compound & symmetry & system & functional & remark & result & observed \\
\hline
orthorhombic Ru4Rh2CoIrAl8 & Cmmm, No. 65 & - & SevenNet-l3i5 (machine-learned potential) & - & V/N 14 Å³ per atom & - \\
monoclinic TaNb2W3C5 & Cm, No. 8 & +2% (010) biaxial strain & DFT-r2SCAN & - & V/N 12 Å³ per atom & - \\
orthorhombic YSc2InN4 & Cmme, No. 67 & - & DFT-PBE & doubtful: it includes the strain energy of another functional's geometry & ΔHf -1.3 eV atom⁻¹ & - \\
orthorhombic GeSi5 & Pmma, No. 51 & under uniaxial strain of -2.4% in the [010] direction, other dimensions fixed & DFT-r2SCAN & - & mh* (harmonic average over directions) 0.206 mₑ; strain energy 7.436 meV per atom; longitudinal stress in uniaxial tension (+) or compression (−) -4.891 GPa & - \\
orthorhombic GeSc2Se2Te2 & Imm2, No. 44 & -2% (001) biaxial strain & DFT (LDA) & doubtful: the gap is so narrow that the bands may be crossed or inverted & calculated bandgap energy 0.0 eV & - \\
cubic CrIr3 & Pm-3m, No. 221 & - & DFT-PBEsol & - & density of states within about 0.2 eV of the Fermi energy 0.715 states/eV per atom; avg. Fermi velocity vF 5.636 10⁵ m/s; spin polarisation near the Fermi level 40.85 %; highest spin magnetic moment among all atomic sites 1.636 μ_B & - \\
cubic lutetium fluoride & Pm-3m, No. 221 & same cell size and shape as ScF3 & DFT-PBE & - & εs 15 & unstrained LuF3 (Pnma): static permittivity = 9.093 (along a, 295 K, polarized infrared reflectance) \\
Co2Ni3Cu2 & Cm & +0.8% uniaxial strain along [001] & EAM (force field) & - & V/N 11 Å³ per atom & - \\